With GFN1-xTB (tight binding), we obtain for CdI2-type zirconium(IV) selenide (remark: doubtful: it relaxed to a cell whose proportions differ from the given one's by over 8%) an incompressibility of 41 GPa.

Calculations on Ba2OsAlS6 (space group Fm-3m) with DFT (PBEsol) yield an incompressibility of 84 GPa.

With SevenNet-0 (machine-learned potential), we obtain for AlLa3O6 (space group R-3, no. 148) an incompressibility of 118 GPa.

With DFT (PBEsol), we obtain for ZrAg (space group R-3m) an incompressibility of 104 GPa.

Calculations on rhombohedral graphite (C) (space group R-3m) (started as C2/m) with rev-vdW-DF2 yield an incompressibility of 159 GPa. When C (diamond, Fd-3m) is measured, the bulk modulus is 433 GPa.

Calculations on TiO2(B) (space group C2/m) with Buckingham (force field) yield an incompressibility of 184 GPa. Experiment gives TiO2 (phase not stated) a bulk modulus of 203 GPa (adiabatic, with K' = 4.9, shock compression).

Calculations on STe2Zn3 (space group P-3m1, no. 164) with PET-OMAD-S (machine-learned potential) yield an incompressibility of 71 GPa.

With SevenNet-l3i5 (machine-learned potential), we obtain for N3Nb2Ti (space group P-3m1, no. 164) an incompressibility of 274 GPa.

With r2SCAN meta-GGA, we obtain for delta-tantalum(III) nitride an incompressibility of 352 GPa. In experiments on TaN (P-6m2), the bulk modulus is 351 GPa (powder, in situ high-pressure X-ray diffraction).

With PET-OMAD-S (machine-learned potential), we obtain for SO2 (sulfurous anhydride) (space group P4_32_12, no. 96) an incompressibility of 4 GPa.

With PET-OMat-S (machine-learned potential), we obtain for ZrPdSi2 (space group P4/mmm) an incompressibility of 135 GPa.

With MACE-MPA-0 (machine-learned potential), we obtain for Mn2Al2PbSn (space group P4mm) an incompressibility of 66 GPa.

Calculations on Ga2CO (space group R3m) with SevenNet-l3i5 (machine-learned potential) yield an incompressibility of 131 GPa.

With DFT (PBE), we obtain for CaIn2PSb (space group P6_3mc, no. 186) an incompressibility of 42 GPa.

With SevenNet-0 (machine-learned potential), we obtain for Ag5AuSn2 (space group Amm2, no. 38) an incompressibility of 74 GPa.

With r2SCAN meta-GGA, we obtain for InSb (space group Fm-3m) (on the lattice of InAs) an incompressibility of 138 GPa. Experiment gives unstrained InSb (zincblende, F-43m) a bulk modulus of 47.4 GPa.

Calculations on Al3P2As (space group Imm2) with PBEsol+D3 yield an incompressibility of 82 GPa.

With PET-MAD-S 1.6 (machine-learned potential), we obtain for Ta (space group Im-3m) an incompressibility of 136 GPa. Experiment gives it a bulk modulus of 192 GPa (bcc, single crystal, 300 K, adiabatic).

Calculations on C2MoSi (space group P3m1, no. 156) with DFT (PBEsol) yield an incompressibility of 230 GPa.

Calculations on δ-hafnium(III) nitride with DFT (PBE) yield an incompressibility of 272 GPa. As measured, it has a bulk modulus of 306 GPa (rock salt).

With EAM (force field), we obtain for Co2PdPt (space group C2/m, no. 12) an incompressibility of 224 GPa.

With PET-OMat-S (machine-learned potential), we obtain for MoNb (space group Pm-3m, no. 221) (on the lattice of WMo) an incompressibility of 271 GPa.

With SevenNet-0 (machine-learned potential), we obtain for BaHf2O6Sn (space group Pmm2, no. 25) an incompressibility of 131 GPa.

With PET-OMAD-S (machine-learned potential), we obtain for Ge9Sn (space group R3m, no. 160) an incompressibility of 59 GPa.